DFT results

Cd2ZnTe3 in I-4m2 / PBEsol / lattice constant a: 4.489 Å / lattice constant c: 19.12 Å
Hf3ZrSe8 in P2/m, neutral V_Hf (site 3 of 3), vs. pure elements, 24 atoms/cell / LDA (remark: doubtful: it includes the strain energy of another functional's geometry) / formation energy: 7.10 eV
SnSiO4 in P21, F_O (site 1 of 4), doped with 12.5% fluorine / LDA / computed widest gap near the Fermi level: 1.997 eV / computed gap between filled and empty levels: 0.000 eV
SiO2 in C2221, (110) face, 4.3 Å thick film / LDA / computed band gap: 5.51 eV; vs measured: SiO2 (P3221): optical gap 8.5 eV (the onset of absorption, not the exciton's peak, at 80 K, by optical absorption, on a single crystal)
3R-MoSe2 in R3m, neutral V_Se (site 1 of 2), in the selenium-rich limit, using a cell of 36 atoms / r²SCAN+rVV10 (remark: doubtful: it includes the strain energy of another functional's geometry) / formation energy: 3.27 eV
RuRh5 in C2/m / PBEsol / formation energy: 0.01 eV per atom
VTaNbC3 in P3m1, Hf_Nb, 1 in every 4 substituted / LDA (remark: doubtful: the cells may differ in a second way, such as a distortion that only some of them made, so their differences needn't come from the stated change) / density of states within about 0.4 eV of the Fermi level: 0.369 states/eV per atom
rock-salt ScSb in Fm-3m, (001) face, 14.7 Å thick film / RPBE / density of states within about 0.2 eV of the Fermi level: 0.155 states/eV per atom
Sn2GeSiC2N8 in Pm / LDA (remark: doubtful) / hole mass (harmonic mean over directions): 2.074 m_e
Cu3Sn, (0001) film, thickness ≈ 9 Å, Au substituted for the outermost Sn / PBE / mean distance to the nearest neighbour: 2.624 Å / height between the outermost atoms: 6.376 Å / distance from a replaced site to the nearest atom of the rest of the film: 2.726 Å
MgSnO3 in Cm / PBEsol / volume: 11.1 Å³ per atom
Sb4Se3Te3 in C2/m / rev-vdW-DF2 / formation energy: -0.19 eV per atom
CdZn3O4 in Cm / PBE / lattice constant a: 10.85 Å / lattice constant b: 6.731 Å / lattice constant c: 7.958 Å / density: 5.793 g/cm³ / mean distance to the nearest neighbour: 2.024 Å / β of the conventional cell: 132.7 °
L12 TiCo3 in Pm-3m, (111) surface, 8.2 Å film / PBEsol / mean distance to the nearest neighbour: 2.455 Å / distance between the film's outermost nuclei: 6.164 Å / shortest distance between two atoms: 2.441 Å
MnFePtNi in P4mm, (110) face, 11.4 Å thick film / rev-vdW-DF2 / computed band gap: 0.00 eV
TiSi in Cmmm, (100) face, 3.6 Å thick film / r²SCAN+rVV10 (remark: doubtful: it includes the strain energy of another functional's geometry) / surface energy: 1.86 J/m²